Simulation summary

## La2Cd4Zn2GaSn (C222, #21)
HSE06 results
volume: 24 Å³ per atom

## Ba2Rh2Zn (R-3m, #166), -2.4% biaxial strain in the (0001) plane
r²SCAN results
volume: 32 Å³ per atom

## Sr2ScNbO6 (Fm-3m, #225)
N12 results
volume: 13 Å³ per atom

## Ti3Mo3PdAl (R3)
PBEsol results
volume: 15 Å³ per atom

## Sr2CoIrIn4 (Amm2, #38)
PET-OMat-S (machine-learned potential) results
volume: 24 Å³ per atom

## La3AlS (Pm-3m)
r²SCAN results
volume: 33 Å³ per atom

## NiIn (P63/mmc, #194)
MACE-MPA-0 (machine-learned potential) results
volume: 18 Å³ per atom

## Sn2Ge3 (C2/m)
HSE06 results
volume: 27 Å³ per atom

## Sb4Se3 (R-3m, #166)
r2SCAN+D4 results
volume: 29 Å³ per atom

## BaSiN2 (I-42d, #122)
SCAN results
volume: 14 Å³ per atom
experiment: BaSiN2 (Cmce): volume 15.09 Å³/atom (150 K, diffraction)

## Sc2Ni2Si (Immm)
PBEsol results
volume: 15 Å³ per atom

## Y2C3N6 (C2/m, #12), -4.5% biaxial strain in the (001) plane
LDA results
volume: 11 Å³ per atom

## TiSnO4 (I-4m2, #119)
PET-OMAD-S (machine-learned potential) results
volume: 13 Å³ per atom

## zinc-blende mercury selenide, -1% uniaxial strain along [111]
MACE-MPA-0 (machine-learned potential) results
volume: 31 Å³ per atom
experiment: unstrained HgSe (F-43m): volume 28.07 Å³/atom (diffraction)

## Zr3Co6Al2In (Immm, #71)
PBEsol results
volume: 14 Å³ per atom

## TaRuNiCu (P-1, #2)
HSE06 results
volume: 13 Å³ per atom

## lanthanum copper oxytelluride (LaCuOTe) (P4/nmm, #129)
HSE06 results
volume: 21 Å³ per atom

## Sc2NiAs (Amm2, #38)
PET-OMat-S (machine-learned potential) results
volume: 18 Å³ per atom

## In3ScAl2Sb6 (Pmm2, #25)
HISS results
volume: 33 Å³ per atom

## SrYSn4 (I-4m2, #119)
LDA results
volume: 29 Å³ per atom

## RbHgInBr6 (P312, #149)
PET-OMat-S+D3(BJ) (machine-learned potential) results
volume: 36 Å³ per atom

## Zn3PtGa4 (P4/mmm, #123)
vdW-DF2 results
remark: doubtful: it relaxed to a cell whose proportions differ from the given one's by over 8%
volume: 21 Å³ per atom

## RbBaCO3F (P-6m2, #187)
r²SCAN results
volume: 19 Å³ per atom

## Na2Ba2BiSb (P-4m2, #115)
PET-MAD-S 1.6 (machine-learned potential) results
volume: 42 Å³ per atom

## YPdAs (Pnma)
r²SCAN results
volume: 19 Å³ per atom

## Cd2HgS3 (P3m1, #156)
r²SCAN results
volume: 26 Å³ per atom

## ordered CdS0.25Te0.75 (R3m, #160)
HSE06 results
volume: 33 Å³ per atom

## Pd5Ag3 (Cmmm, #65), +1.6% uniaxial strain along [010]
PBEsol results
volume: 15 Å³ per atom

## Ga2Al3N3P2 (R3m, #160), at 7.5 GPa
PBEsol results
volume: 13 Å³ per atom

## SrAg2GaSn (Imm2)
PBEsol results
volume: 23 Å³ per atom

## B2Cl3I3 (Pm)
HSE06+D3 results
volume: 38 Å³ per atom

## ordered Rb0.5Na0.5ZnAs (P4mm, #99)
r²SCAN results
volume: 25 Å³ per atom